Computed values

Within PET-OMat-S (machine-learned potential), Ga2NP in Cm is found to have a V/N of 15.9 A^3/atom. Mo2Ti3N5 in I4/mmm was studied in MACE-MPA-0 (machine-learned potential), where its B_0 equals 295 GPa. Within vdW-DF-cx, WSnS4 in P-6m2 (remark: doubtful: it includes the strain energy of another functional's geometry) is found to have an enthalpy of formation of -0.52 eV atom⁻¹. Within optB88-vdW, W3Mo5N8 in P3m1 ((0001) biaxial strain, ε_∥ = +3%, ε_⊥ = 0) (remark: doubtful: the average over energy may be far from the value at the Fermi level itself, and can even change the other way) is found to have an electronic DOS in a window of about ±0.4 eV centered on the Fermi energy of 0.399 states/eV per atom. t-ZrO2 (P = 6 GPa) was studied in HSE03, where its theoretical minimum direct band gap equals 5.591 eV. Measurements on ZrO2 (tetragonal, P42/nmc) find a smallest direct gap of 5.87 eV (film, nanostructure, 5 nm layers in Al2O3 nanolaminate, Al2O3 absorption subtracted, optical transmission and reflection). Within DFT (PBE), wurtzite InSb in P6_3mc is found to have an elastic tensor component C44 of 15.42 GPa, a Poisson's ratio from the Hill-averaged bulk and shear moduli of 0.281, a H_V (empirical estimate) of 2.825 GPa, a polycrystalline longitudinal elastic wave velocity v_l of 3.378 km/s, a transverse sound velocity v_t of the polycrystalline aggregate of 1.865 km/s and a Debye characteristic temperature from elastic data of 186.5 K. In experiments on InSb (F-43m), the Poisson's ratio is 0.298 (isotropic average of measured elastic constants), the longitudinal speed of sound is 3.59 km/s (293 K), the transverse speed of sound is 1.91 km/s (293 K) and the Debye temperature is 205 K. In experiments on InSb (sphalerite, F-43m), the Vickers hardness is 2.2 GPa (50 g load). Within CHGNet 0.3.0 (machine-learned potential), antifluorite Mg2Sn in Fm-3m (remark: without LO-TO splitting) is found to have a highest Γ-point phonon frequency of 167 1/cm. In experiments on it, the highest zone-centre phonon is 221 cm⁻¹ (antifluorite, ceramic, 300 K, Raman spectroscopy). C in Fd-3m was studied in DFT (PBEsol) (remark: without LO-TO splitting), where its highest Γ-point phonon frequency equals 1306 1/cm. When C (Fd-3m) is measured, the highest zone-centre phonon is 1332 cm⁻¹ (diamond, single crystal, T2g, Raman).